{"formula": "rock-salt RbCl", "sg": "Fm-3m", "experiment": "RbCl (Fm-3m): highest zone-centre phonon 118 cm⁻¹ (film, far-infrared transmission)", "xc": "PBE+D3", "remark": "without LO-TO splitting", "highest zone-center phonon frequency [cm⁻¹]": 115}
{"formula": "rock-salt rubidium bromide", "sg": "Fm-3m, No. 225", "experiment": "a = 6.854 Å (298 K)", "xc": "MS2", "lattice constant a [Å]": 6.901}
{"formula": "Li₂Mo₂O₁₁Se₂", "sg": "Pmn2₁, No. 31", "case": "structure relaxed at the r²SCAN level", "xc": "r2SCAN0", "calculated least direct gap [eV]": 4.72}
{"formula": "fluorite-type SrCl2", "sg": "Fm-3m", "experiment": "electronic permittivity 2.7 (fluorite, 80 K)", "xc": "r2SCAN", "electronic permittivity": 2.77}
{"formula": "ZnAs", "sg": "Pbca", "experiment": "volume 19.49 Å³/atom (300 K, diffraction)", "xc": "HSE06", "volume [Å³ per atom]": 20}
{"formula": "B2 CoAl", "sg": "Pm-3m", "xc": "OFR2", "spin moment of Co [μB]": 0.00}
{"formula": "body-centered cubic sodium", "experiment": "shear modulus 1.7 GPa (295 K, acoustic), Young's modulus 6.8 GPa (bcc, 298 K), Poisson's ratio 0.34 (bcc, 298 K, annealed), C11 7.3 GPa (cubic, single crystal, 298 K, adiabatic), C12 6.3 GPa (single crystal, 298 K)", "xc": "BLYP", "isotropic shear modulus [GPa]": 2.34, "isotropic Young's modulus [GPa]": 6.35, "isotropic Poisson's ratio": 0.355, "elastic constant C11 [GPa]": 8.0, "elastic constant C12 [GPa]": 7.0, "elastic constant C13 [GPa]": 7.0}
{"formula": "perovskite KMgF3", "sg": "Pm-3m", "xc": "revPBE+D3", "formation energy [eV per atom]": -3.3}
{"formula": "chalcopyrite zinc silicon phosphide", "sg": "I-42d, No. 122", "experiment": "smallest direct gap 2.96 eV (300 K, electroreflectance)", "xc": "HSE06+D3", "calculated least direct gap [eV]": 1.92}
{"formula": "Tl₂TeI₆", "sg": "P2₁/c, No. 14", "experiment": "volume 40.12 Å³/atom (diffraction)", "xc": "revTPSS", "volume [Å³ per atom]": 42}
{"formula": "CdI2-type manganese(II) iodide", "case": "geometry from r2SCAN+U with rVV10 dispersion", "experiment": "MnI2 (P-3m1): band gap 4.4 eV (film, 1 layer, scanning tunnelling microscopy and spectroscopy)", "xc": "G0W0@r2SCAN", "calculated least direct gap [eV]": 4.31}
{"formula": "barium nickel fluoride (BaNiF₄)", "sg": "Cmc2₁, No. 36", "experiment": "volume 14.59 Å³/atom (296 K, diffraction)", "xc": "RPBE", "volume [Å³ per atom]": 16}